## HfTe4(110) surface (space group P4/mcc, #124), 9.2-Å-thick slab
PBEsol results
work function Φ: 4.73 eV

## SnS(100) surface (space group I4/m, #87), 11.1-Å-thick slab
MS-PBEl results
electron affinity (EA): 3.61 eV
expt.: SnS (orthorhombic (GeS-type, Pnma)): electron affinity = 3.78 eV ((100) face, photoemission plus optical absorption)

## NdNi2B2C (space group I4/mmm, #139)
PBEsol results
lattice parameter a: 3.588 Å
c-axis length: 10.11 Å
expt.: a = 3.678 Å (neutron powder diffraction)

## CaMgY2 (space group P4/mmm)
MACE-MPA-0 (machine-learned potential) results
isotropic shear modulus μ (Hill approximation): 20.07 GPa
aggregate Young's modulus Y (VRH): 50.39 GPa
stiffness matrix element C11: 60.11 GPa
stiffness matrix element C12: 20.28 GPa
stiffness matrix element C13: 28.11 GPa
stiffness matrix element C33: 39.29 GPa